Calculated properties

[optB88-vdW] Mg3BN3 (space group P63/mmc), Au substituting for B, 1 in 6: cell spin magnetic moment = 2 μ_B, largest atomic spin magnetic moment = 0.350 μ_B
[vdW-DF2] Y3CuGa2Al3 (space group P-62m, no. 189): electronic density of states near the Fermi level (within about 0.2 eV) = 0.461 states/eV per atom
[r²SCAN] β-trigermanium tetranitride (space group P63/m, no. 176), Mg at the Ge position, 1 in 12: cell spin magnetic moment = 2 μ_B, largest atomic spin magnetic moment = 0.558 μ_B
[r²SCAN] Nb5Mo4Fe (space group P4/mmm), (110) surface, 9.0 Å film (remark: doubtful): work function Φ = 4.48 eV
[HSE] Rb2Cd2OSe2 (space group C2/m), (010) surface, 8.5 Å film: calculated lowest direct bandgap = 2.382 eV
[GGA-PBEsol] Nb7Mo (space group I4/mmm, no. 139): electronic density of states near the Fermi level (within about 0.4 eV) = 1.244 states/eV per atom
[HSE] alpha′-digallium trisulfide (space group Cc, no. 9), Sb at the S position (site 1 of 3), 1 in 24: lattice parameter along the a axis = 11.31 Å, length of lattice vector b = 6.594 Å, lattice constant c = 7.157 Å, avg. dopant–NN distance (3 neighbors) = 2.603 Å, per-atom volume change ΔV/V0 = 2.127 %
[PET-OMAD-S (machine-learned potential)] Co2Zr3Si4 (space group C2/m), Mo substituting for Zr (13-fold site), 1 in 9: substitution energy E_sub = 1.52 eV
[HSE] Ba2CaCu2ZnO6 (space group P4/mmm), (101) surface, 11.0 Å film: electronic density of states near the Fermi level (within about 0.2 eV) = 0.079 states/eV per atom
[HSE] Sr3Au2 (space group R-3, no. 148), Ag at the Au position, 1 in 12: substitution energy E_sub = 0.98 eV
[rVV10] Pb2Sn2Se3Te (space group Amm2, no. 38) (remark: doubtful: the gap is so narrow that the bands may be inverted): hole eff. mass (directional harmonic avg.) = 0.124 m0
[r²SCAN] NbNi2, (001) film, about 11 Å thick (on the ordered crystal's own axes), with W for the outermost Nb: work function Φ = 5.03 eV
[r²SCAN] Sn3Si11C2 (space group P3m1, no. 156): heat of formation = 0.36 eV atom⁻¹
[r²SCAN] Sr3Zn2Sn2 (space group Immm), (100) surface, 11.4 Å film: surface formation energy = 0.85 J/m^2
[GGA-PBEsol] CoNi3Cu3 (space group R3m), (11-20) surface, 3.7 Å film: average nearest-neighbour interatomic distance = 2.354 Å, vertical distance between the film's topmost and bottommost nuclei = 2.436 Å, minimum nearest-neighbour distance = 2.169 Å
[r²SCAN] infinite-layer CaCuO2, F at the O position, 1 in 16: substitution energy E_sub = -1.37 eV
[GGA-PBEsol] Ca2RhZn3, (10-10)-oriented film, about 9 Å thick (on the ordered crystal's own axes): lattice parameter along the a axis = 5.329 Å, length of lattice vector b = 8.879 Å, average nearest-neighbour interatomic distance = 2.730 Å, z_max − z_min of the atomic positions = 7.865 Å
[WC] rock-salt InAs (space group Fm-3m), (110) surface, 12.0 Å film: electronic density of states near the Fermi level (within about 0.2 eV) = 0.556 states/eV per atom
[HISS] MgCdZn4O6 (space group P3): calculated maximum gap around the Fermi energy = 3.466 eV, calculated E_LUMO − E_HOMO = 3.466 eV
[r²SCAN] Mg3Au4Zn (110) (space group P4/mmm, no. 123), 9.2 Å film: average nearest-neighbour interatomic distance = 2.752 Å, vertical distance between the film's topmost and bottommost nuclei = 7.054 Å, minimum nearest-neighbour distance = 2.703 Å
[GGA-PBEsol] Fe6Co4PdNi (space group P2/m, no. 10), neutral interstitial N, 24-atom cell: displacement d_max of the most displaced host atom = 0.276 Å
[HSE] PbF3 (space group Fm-3m), (001) surface, 13.5 Å film: ionization potential (IP) = 9.24 eV
[GGA-PBEsol] ZrCoBC (100) (space group P4/nmm, no. 129), 6.7 Å film: surface formation energy = 3.14 J/m^2
[LDA] MgZnO2 (100) (space group P4/nmm, no. 129), 7.5 Å film: CBM depth below vacuum = 4.38 eV
[PBEsol+DMFT] Ti3IrO (space group Cmcm, no. 63): maximum dynamically screened moment of a d shell in the paramagnetic state = 0.133 μ_B, largest instantaneous d-electron local moment = 1.594 μ_B
[r²SCAN] Cd3Tl2Sb3 (space group P-1), Ga substituting for Cd (3-fold site), 1 in 12: substitution energy E_sub = 0.57 eV
[HSE] YNiSiN (100) (space group P4/nmm, no. 129), 7.2 Å film: calculated electronic band gap = 0.00 eV
[r²SCAN] TiCoAl4, (010) film, about 10 Å thick (on the ordered crystal's own axes), with Ge for the outermost Al: calculated electronic band gap = 0.00 eV
[r²SCAN] MnZnTi2O6 (space group R3), neutral O vacancy (site 2 of 2), 40-atom cell, from the pure elements: formation energy = 5.84 eV
[r²SCAN] lithium tetrathiophosphate (space group Pmn21, no. 31): lattice parameter along the a axis = 7.728 Å, length of lattice vector b = 6.582 Å, lattice constant c = 6.189 Å [experiment: a = 7.708, b = 6.535, c = 6.136 Å (powder, synchrotron X-ray diffraction, on the paper's own axes)]
[HSE] RhZn (110) (space group Pm-3m, no. 221), 6.3 Å film (remark: doubtful: it includes the strain energy of another functional's geometry): surface formation energy = 1.84 J/m^2
[GGA-PBEsol] Pt2Cu, (001)-oriented film, about 11 Å thick: calculated electronic band gap = 0.00 eV